We ran DFT-HSE06 on hexagonal Li2SeO in P6_3mc, hexagonal and found that its calculated band gap Eg is 0.00 eV.
We ran DFT-PBE on rhombohedral CaMg2Tb2Mn13 in R-3m, rhombohedral and found that its formation energy is 0.18 eV/atom.
We ran GW (G0W0 from PBE) on BN in Fmm2 (-2.4% biaxial strain in the (010) plane) and found that its calculated band gap Eg is 5.11 eV. Experiment gives unstrained BN (phase not stated) a band gap of 6.4 eV (300 K, indirect).
When rock-salt GaN in Fm-3m is calculated with r²SCAN+D3(BJ), the cell volume per atom is 9.4 Å^3/atom. When GaN (P63mc) is measured, the volume is 11.52 Å³/atom (diffraction).
We ran rev-vdW-DF2 on monoclinic SnCdSSe in Pm, monoclinic and found that its distance from sulfur to the closest atom in its first coordination shell is 2.720 angstrom and its maximum first-shell bond length around sulfur is 3.168 angstrom.
When trigonal SnGeSi2O8 in P3, trigonal is calculated with rigid-ion Morse (force field), the cell volume per atom is 19.1 Å^3/atom.
We ran SevenNet-0 (machine-learned potential) on trigonal Ag5LiF6 in P-3m1, trigonal and found that its formation energy is -1.28 eV/atom.
When rhombohedral LaAs2FeO6 in R3m, rhombohedral is calculated with DFT-PBEsol (remark: doubtful), the effective mass of electrons is 3.18 m_e.
We ran DFT (LDA) on orthorhombic GeSiO4 in C222_1, orthorhombic (-0.5% equibiaxial strain in (010)) and found that its cell volume per atom is 13.1 Å^3/atom.
When rhombohedral AgAlSSe in R3m, rhombohedral (under biaxial strain of +3% in the (0001) plane, other dimensions fixed) is calculated with revPBE+D3(BJ) (remark: without LO-TO splitting), the maximum zone-center phonon frequency (no LO-TO splitting) is 522 1/cm.
When LaYAl2O6 in P4/mmm is calculated with MACE-MPA-0+D3(BJ) (machine-learned potential), the cell volume per atom is 10.5 Å^3/atom.
When hexagonal Pt6TiSi2 in P-6, hexagonal (-3% equibiaxial strain in (0001)) is calculated with PET-OMat-S (machine-learned potential), the strain energy per atom is 15.50 meV per atom and the average in-plane normal stress (+ tensile, − compressive) is -5.420 GPa.